Calculated properties

| compound | space group | system | method | remark | result | expt. |
|---|---|---|---|---|---|---|
| tetragonal CaFeC(1 0 0) surface | P4/nmm | 12.0 Å film | r2SCAN | - | surface energy γ 1.6 J m-2 | - |
| orthorhombic Li2ZnGeO4 | Pmn2_1 | neutral lithium-site vacancy (VLi), 32-atom cell, from the pure elements | PET-OMat-S (machine-learned potential) | - | formation energy 5.0 eV | - |
| CoIrSi4 | P4/mmm | neutral Co interstitial, 24-atom cell | PBEsol | - | D(E) averaged from about 0.4 eV below to about 0.4 eV above E_F 0.316 states/eV per atom | - |
| Rb2TeO2F4 | - | (110) film, about 10 Å thick ({10-10} on the underlying hexagonal axes), with Cs for the outermost Rb | PBEsol | - | mean NN distance 2.128 Å; geometric thickness (center to center of the outermost atoms) 8.575 Å; substituent–host NN distance in the slab 2.903 Å | - |
| trigonal Ga2Al2As3Sb | P3m1 | neutral arsenic antisite on the aluminum site (AsAl) (site 1 of 2), 32-atom cell, from the pure elements | MACE-MPA-0+D3(BJ) (machine-learned potential) | - | formation energy 1.8 eV | - |
| B2 FeSi(1 1 0) surface | - | 17.4 Å film | WC | doubtful: it includes the strain energy of another functional's geometry | surface energy γ 2.0 J m-2 | - |
| AlB2-type UB2 | - | lanthanum substituting for uranium (LaU), 1 in 12 | r2SCAN | - | D(E) averaged from about 0.4 eV below to about 0.4 eV above E_F 0.912 states/eV per atom | - |
| tetragonal Ti4NO | I4_1md | - | HISS | - | D(E) averaged from about 0.4 eV below to about 0.4 eV above E_F 0.376 states/eV per atom | - |
| Cd5Zn3S7Te | Cm | neutral O interstitial, 32-atom cell | r2SCAN | - | maximum host-atom displacement Δr_max 0.549 Å | - |
| triclinic Sc6P3As2Sb | P-1 | magnesium substituting for scandium (MgSc) (next to 2 As, 3 P and 1 Sb), 1 in 18 | r2SCAN | - | ΔE_sub 2.4 eV | - |
| TaPt2 | Pnma | (001) surface, 17.0 Å film | r2SCAN+D3(BJ) | - | surface energy γ 2.8 J m-2 | - |
| HgP2 | P63/mmc | (11-20) surface, 4.9 Å film | r2SCAN | - | electron affinity 3.7 eV | - |
| tetragonal LaPd4Ag2 | I4/mmm | indium substituting for silver (InAg), 1 in 8 | r2SCAN | - | cell parameter a 6.864 Å; unit-cell parameter c 5.453 Å; average distance from the impurity site to the 10 nearest atoms 2.806 Å; lattice volume change on a per-atom basis 0.620 % | - |
| monoclinic Hf6PdCu | C2/m | - | r2SCAN+rVV10 | - | D(E) averaged from about 0.4 eV below to about 0.4 eV above E_F 0.840 states/eV per atom | - |
| triclinic GaPOS3 | P1 | chlorine substituting for oxygen (ClO), 25% Cl | r2SCAN | - | net spin magnetisation per cell 1 Bohr magnetons; highest spin magnetic moment among all atomic sites 0.253 Bohr magnetons | - |
| AgCoCl3 | - | neutral chlorine-site vacancy (VCl) (site 1 of 3) in a sheet, 20-atom cell | PBEsol | not the ground state | VBM depth below vacuum 5.8 eV | - |
| Ba2PtCu | R3m | (11-20) surface, 4.4 Å film | PBEsol | - | E_vac − E_F 2.7 eV | - |
| monoclinic Ba2GeP2 | P2_1/c | - | r2SCAN | - | cell parameter a 8.619 Å; unit-cell edge length b 9.597 Å; unit-cell parameter c 7.541 Å | a = 8.553, b = 9.515, c = 7.481 Å (on the paper's own axes) |
| orthorhombic HfPt2Cu(0 0 1) surface | Pmmn | 9.6 Å film | r2SCAN | - | D(E) averaged from about 0.2 eV below to about 0.2 eV above E_F 0.337 states/eV per atom | - |
| orthorhombic WAg(1 0 0) surface | Cmme | 6.3 Å film | PBEsol | - | D(E) averaged from about 0.2 eV below to about 0.2 eV above E_F 0.578 states/eV per atom | - |
| monoclinic LaPtSn2 | P2_1/m | bismuth substituting for tin (BiSn) (site 1 of 3), 1 in 16 | optB88-vdW | - | ΔE_sub 0.4 eV | - |
| kesterite Cu2ZnGeS4 | I-4 | Se substituting for Cu (site 2 of 2), 1 in 8 | PBEsol | doubtful: the cells may differ in a second way, such as a distortion that only some of them made, so their differences needn't come from the stated change | ΔE_sub 2.7 eV | - |
| Bi3InSe6 | Cmc21 | - | PET-OMat-S+D3(BJ) (machine-learned potential) | - | cell volume per atom 28 Å³ per atom | - |
| orthorhombic K2PtSb2(1 0 0) surface | Cmcm | 13.8 Å film | r2SCAN+rVV10 | - | surface energy γ 0.3 J m-2 | - |